DFT results

Formula; Symmetry; System; Functional; Remark; Result; measured
titanium(IV) oxide-II; Pbcn; (001)-oriented surface, 9.8 Å thick; HSE06; -; CBM depth below vacuum 3.94 eV; TiO2 (rutile, P42/mnm): electron affinity = 3.9 eV (approximate)
KHg2; Imma; -; LDA; -; average DOS within approximately ±0.4 eV of the Fermi level 0.458 states/eV per atom; -
BaCu2As2; I4/mmm; (100)-oriented surface, 10.5 Å thick; r2SCAN+D3(BJ); -; electron work function 3.92 eV; -
CoAl2; I4/mmm; -; PBE; -; "average DOS within approximately ±0.2 eV of the Fermi level 0.497 states/eV per atom; mean magnitude of the group velocity on the Fermi surface 3.167 10⁵ m/s; Voigt–Reuss–Hill shear modulus 63.08 GPa; modulus of elasticity (Hill average) 164.9 GPa; C11 170.2 GPa; C12 147.9 GPa"; -
Cd3ZnTe4; P-43m; neutral Cd-on-Zn antisite, 32-atom cell; HSE06@PBE; -; "calculated largest spacing between adjacent energy levels near the Fermi level 1.556 eV; calculated energy separation between the highest filled and lowest empty states 1.556 eV"; -
NaH; Fm-3m; (110) surface, 6.8 Å film; revPBE; -; ionisation energy 4.17 eV; -
GaP; R-3m; -; PET-OMAD-S (machine-learned potential); -; volume per atom 20.1 Å3/atom; GaP (F-43m): volume = 20.24 Å³/atom (diffraction)
Ge2Sc2SeTe4; Cm; (010)-oriented surface, 8.6 Å thick; r²SCAN; -; "average nearest-neighbor distance ⟨dNN⟩ 2.705 Å; geometric slab thickness excluding atomic radii 6.636 Å; shortest interatomic distance d_min 2.523 Å"; -
Sn4SiGe3; P3m1; B-for-Si substitution, (0001) biaxial strain ε∥ = +3% (ordered-cell indexing), 1 of 4 sublattice sites; PBEsol; -; "cell length a 4.414 Å; c-axis length 13.83 Å; average of the 4 shortest interatomic distances from the doping site 2.384 Å; volume change per atom -0.816 %"; -
B2 ScRu; Pm-3m; Nb-for-Sc substitution, 1-in-16 replacement; PBEsol; doubtful; ΔE_sub -0.47 eV; -
ScGaO3; R3c; -; PBEsol; -; volume per atom 10.6 Å3/atom; -
tin(II) oxide; -; neutral vacant Sn site in a sheet, 36-atom supercell; HSE06+D3(BJ); doubtful: this k-mesh is coarse for a metal; electron work function 5.65 eV; -
Cu2SO4; Fddd; sheet, 2 layers; vdW-DF2; -; calculated band gap 1.54 eV; -
HfTiN2; P3m1; Zr-for-Hf substitution (site 2 of 3), 1-in-12 replacement; PBE; -; average DOS within approximately ±0.4 eV of the Fermi level 0.368 states/eV per atom; -
Ga4Se3S; P3m1; -; vdW-DF-cx; -; "calculated largest spacing between adjacent energy levels near the Fermi level 0.922 eV; calculated energy separation between the highest filled and lowest empty states 0.922 eV"; -
MnP-type NiSi; Pnma; (001) surface, 11.0 Å film; PBE; -; electron work function 4.23 eV; NiSi (Pnma): work function = 4.84 eV (approximate value)